KSrCO3F (P-6m2), +4.5% uniaxial strain along [0001], other dimensions held by PBE+D3(BJ)-ATM -> static dielectric constant 12
tetragonal copper indium silicide CuInSi (I4mm, tetragonal) by PBE -> density of states within about 0.2 eV of the Fermi level 0.411 states/eV per atom
trigonal aluminum yttrium oxide AlYO$_{3}$ (P3m1, trigonal) by LDA (remark: doubtful: the cell is unstable against strain in DFT) -> elastic constant C11 273.9 GPa, elastic constant C12 157.8 GPa, elastic constant C13 77.78 GPa, elastic constant C33 96.20 GPa, elastic constant C44 65.35 GPa
rhombohedral magnesium cadmium zinc oxide MgCdZn$_{2}$O$_{4}$ (R3m, rhombohedral) by PET-OMat-S (machine-learned potential) -> volume 13 Å³ per atom
orthorhombic Al$_{4}$P$_{2}$AsSb (Pmm2, orthorhombic), +1.5% [100] uniaxial strain by PBE (remark: without LO-TO splitting) -> highest zone-center phonon frequency 387 cm⁻¹
orthorhombic Ga$_{2}$AlSbAs$_{2}$ (Imm2, orthorhombic) by r2SCANh -> calculated smallest direct gap 1.337 eV
PbCdSSe (R3m) by LDA -> calculated band gap 0.4 eV
rhombohedral magnesium zinc oxide MgZnO$_{2}$ (R3m, rhombohedral) by r2SCAN+rVV10 -> calculated band gap 2.1 eV [experimental value: Mg0.5Zn0.5O (alloy): band gap 4.5 eV (film)]
trigonal Ti$_{2}$HfCN$_{2}$ (P$\bar{3}$m1, trigonal) by PW91 -> calculated band gap 0.0 eV
TiPdCo2Si4 (Pm), at 8 GPa by PET-MAD-S 1.6 (machine-learned potential) -> volume 12 Å³ per atom
tungsten molybdenum sulfide WMoS$_{4}$, sheet, ε$_{biax}$ = -1% in plane by Stillinger-Weber (force field) -> energy relative to the unstrained cell 2.582 meV/atom, mean in-plane stress, positive in tension -1.517 N/m
beta-HgS (F-43m), on the lattice of CdS by PBEsol+U (remark: without LO-TO splitting) -> highest zone-center phonon frequency 178 cm⁻¹ [experimental value: HgS (F-43m): highest zone-centre phonon 177 cm⁻¹ (film, optical spectra)]
B2 LiAg by AM05 -> density of states within about 0.2 eV of the Fermi level 0.292 states/eV per atom, elastic constant C12 48.88 GPa
hexagonal titanium molybdenum nitride TiMo$_{2}$N$_{3}$ (P$\bar{6}$m2, hexagonal) by PET-OMat-S (machine-learned potential) (remark: without LO-TO splitting) -> highest zone-center phonon frequency 571 cm⁻¹
ZrGeSiN4 (Cm) by PBEsol -> lowest optical phonon at the zone centre (negative if imaginary) -49.86 cm⁻¹
Mg2GeSiO6 (R3), -2.4% biaxial strain in the (0001) plane by PBEsol -> mean electron effective mass 0.42 electron masses
cubic rhodium dioxide (Fm$\bar{3}$m, cubic) by r2SCAN (remark: doubtful: it includes the strain energy of another functional's geometry) -> energy relative to the rutile structure 336.5 meV/atom
hexagonal trititanium aluminide (P6$_{3}$/mmc, hexagonal), biaxial ε$_{∥}$ = -1.5%, (0001) plane by PBEsol -> energy relative to the unstrained cell 6.299 meV/atom, mean in-plane stress, positive in tension -4.008 GPa
cubic intermetallic LiZrZn$_{2}$ (Fm$\bar{3}$m, cubic), at 2 GPa by r2SCAN -> density of states within about 0.2 eV of the Fermi level 0.404 states/eV per atom, mean Fermi velocity 5.961 10⁵ m/s
Cu3Au-type Ag$_{3}$Au by PBEsol (remark: without LO-TO splitting) -> highest zone-center phonon frequency 174 cm⁻¹
zincblende SiGe (F$\bar{4}$3m, cubic) by PBEsol -> bulk modulus 81 GPa
monoclinic hafnium zirconium selenide Hf$_{3}$ZrSe$_{8}$ (C2/m, monoclinic), P$\bar{3}$m1 atomic arrangement by PBE+D3(BJ) -> volume 24 Å³ per atom
InGa2Sb3 (Imm2) by PET-MAD-S 1.6 (machine-learned potential) -> volume 31 Å³ per atom
orthorhombic ZrSbS$_{2}$ (Pmm2, orthorhombic) by PBE -> density 5.089 g/cm³, mean distance to the nearest neighbour 2.690 Å, lattice constant a 3.298 Å, lattice constant b 3.457 Å
hexagonal Nb$_{2}$CGe (P6$_{3}$/mmc, hexagonal), lattice parameters set to Nb$_{2}$CIn values by r2SCAN -> lowest optical phonon at the zone centre (negative if imaginary) 47.26 cm⁻¹
hexagonal vanadium niobium carbide VNbC$_{2}$ (P$\bar{6}$m2, hexagonal) by PBEsol -> bulk modulus 314 GPa
monoclinic Si$_{5}$GeP$_{8}$ (Pm, monoclinic) by WC -> density of states within about 0.4 eV of the Fermi level 0.126 states/eV per atom
orthorhombic CdGeCS (Pmm2, orthorhombic) by rev-vdW-DF2 -> calculated band gap 0.0 eV
tetragonal intermetallic Hf$_{2}$Ag (I4/mmm, tetragonal) by MACE-MPA-0 (machine-learned potential) -> volume 21 Å³ per atom
trigonal NbMoS$_{3}$Se (P3m1, trigonal), biaxial ε$_{∥}$ = +1.2%, (0001) plane by PBE+D3(BJ) -> strain normal to the (0001) plane -0.357 %
orthorhombic intermetallic Cu$_{6}$InBi (Pmm2, orthorhombic), biaxial ε$_{∥}$ = +1.2%, (001) plane by PBE+SOC -> density of states within about 0.2 eV of the Fermi level 0.295 states/eV per atom
4H-germanium carbide (P6$_{3}$mc, hexagonal), biaxial ε$_{∥}$ = +2%, (0001) plane by PBEsol (remark: without LO-TO splitting) -> highest zone-center phonon frequency 756 cm⁻¹